First-principles data

When orthorhombic Ag4CaP2 [Cmmm] is calculated with MS2, the density of states within about 0.2 eV of the Fermi level is 0.252 states/eV per atom.

When tetragonal F2GaH4Lu [I4/mmm] is calculated with SevenNet-l3i5 (machine-learned potential), the elastic constant C11 is 62.30 GPa, the elastic constant C12 is 50.13 GPa, the elastic constant C13 is 17.97 GPa, the elastic constant C33 is 239.4 GPa and the elastic constant C44 is -1.77 GPa.

When Cs2Cu2HfSe4 [P1] is calculated with PBEsol (remark: doubtful), the hole mass (harmonic mean over directions) is 0.810 m_e.

When orthorhombic AuCaPd [Imma] is calculated with PBEsol, the energy of formation is -0.72 eV per atom.

When tetragonal Ni3Ru4 [I4/mmm] is calculated with PBEsol, the density of states within about 0.2 eV of the Fermi level is 1.279 states/eV per atom.

When orthorhombic Ba2S3Zn [Pnma] is calculated with r2SCAN+rVV10, the volume is 26.4 Å³ per atom. Experimentally, Ba2S3Zn (Pnma) has a volume of 26.74 Å³/atom (diffraction).

When PdTe2 [P-3m1] (+1.5% biaxial strain in the (10-10) plane) is calculated with r2SCAN+SOC, the density of states within about 0.2 eV of the Fermi level is 0.474 states/eV per atom, the mean Fermi velocity is 5.775 10⁵ m/s, the energy relative to the unstrained cell is 2.608 meV/atom and the mean in-plane stress, positive in tension is 1.131 GPa.

We ran MS1 on CoNb [Pm-3m] (on the lattice of CoV) and found that its density of states within about 0.2 eV of the Fermi level is 0.444 states/eV per atom, its mean Fermi velocity is 6.212 10⁵ m/s, its spin polarisation near the Fermi level is 25.88 % and its largest spin moment on one atom is 1.472 μB.

We ran r2SCAN on hexagonal LuTe2Tl [P6_3/mmc] (fixed CsLuTe2 cell) and found that its calculated band gap is 1.01 eV.

We ran PBEsol on orthorhombic ClScTe [Pmmn] and found that its calculated smallest direct gap is 0.572 eV.

We ran PET-OMat-S (machine-learned potential) on FeCo3B4 [Pm] (-2.25% uniaxial strain along [010]) and found that its energy relative to the unstrained cell is 3.531 meV/atom and its uniaxial stress, positive in tension is -6.331 GPa.

When tetragonal Ag2F8Mg [I422] is calculated with GW (G₀W₀@PBEsol), the calculated smallest direct gap is 3.931 eV and the median energy of the optical transitions is 7.101 eV.